Sc2TaNbO8 (I-4), -2% biaxial strain in the (001) plane / MACE-MPA-0+D3(BJ) (machine-learned potential) / volume: 10.7 Å³/atom
TiNbGe2 (Amm2), -0.75% biaxial strain in the (100) plane / r2SCAN+SOC (remark: doubtful: it includes the strain energy of another functional's geometry) / energy relative to the unstrained cell: 5.081 meV/atom
rhombohedral W4Cr (R-3m, #166) / r²SCAN / density of states within about 0.2 eV of the Fermi level: 0.476 states/eV per atom
orthorhombic YHf2Zr (Pmm2, #25), +2.4% uniaxial strain along [001] / revPBE / volume: 25.4 Å³/atom
monoclinic WMoS2Se2 (Pm, #6), -1.5% biaxial strain in the (001) plane / HSE06@PBE / theoretical band gap: 1.38 eV [lab value: WMoS2Se2 (alloy, P63/mmc): optical gap = 1.74 eV (nanostructure, UV-Vis absorbance)]
monoclinic In2CuSn (C2/m, #12) / PBEsol / volume: 21.8 Å³/atom
AuGaSe2 (R3m) / MACE-MPA-0 (machine-learned potential) / bulk modulus: 33 GPa
orthorhombic In2Ga2P3Sb (Amm2, #38), -1.6% uniaxial strain along [100] / PBE+D4 / energy relative to the unstrained cell: 1.934 meV/atom / uniaxial stress, positive in tension: -1.526 GPa
cubic Gd3Au3As4 (I-43d, #220) / PBE+U / lattice constant a: 9.627 Å
tetragonal ordered InSb0.6As0.4 (I-4m2, #119), -0.75% biaxial strain in the (001) plane / PBE / lattice constant a: 4.550 Å / lattice constant c: 32.33 Å / density: 5.405 g/cm³ / mean distance to the nearest neighbour: 2.768 Å / shortest distance from Sb to its first shell of neighbours: 2.839 Å / longest distance from Sb to its first shell of neighbours: 2.842 Å
triclinic YTaBr7Cl (P1, #1), +2.4% biaxial strain in the (100) plane / PBE+D3(BJ) / energy relative to the unstrained cell: 1.677 meV/atom / mean in-plane stress, positive in tension: 0.427 GPa
Li (Fm-3m) / PBEsol / elastic constant C44: 11.75 GPa
Hf2N2O (C2/c), -3% biaxial strain in the (001) plane, other dimensions held / r²SCAN / mean distance to the nearest neighbour: 2.034 Å / shortest distance from O to its first shell of neighbours: 2.072 Å / longest distance from O to its first shell of neighbours: 2.261 Å
LaCuNCl (R3m), at 1.5 GPa / PBE / volume: 22.9 Å³/atom
rhombohedral IrCo (R-3m, #166), +0.5% biaxial strain in the (0001) plane / PBEsol / lattice constant a: 2.648 Å / lattice constant c: 12.39 Å / density: 16.63 g/cm³ / mean distance to the nearest neighbour: 2.569 Å / shortest distance from Ir to its first shell of neighbours: 2.569 Å / longest distance from Ir to its first shell of neighbours: 2.648 Å
trigonal IrPtO4 (P-3m1, #164), +0.8% biaxial strain in the (0001) plane / r2SCAN+rVV10 / density of states within about 0.2 eV of the Fermi level: 0.445 states/eV per atom / energy relative to the unstrained cell: 2.197 meV/atom / mean in-plane stress, positive in tension: 3.846 GPa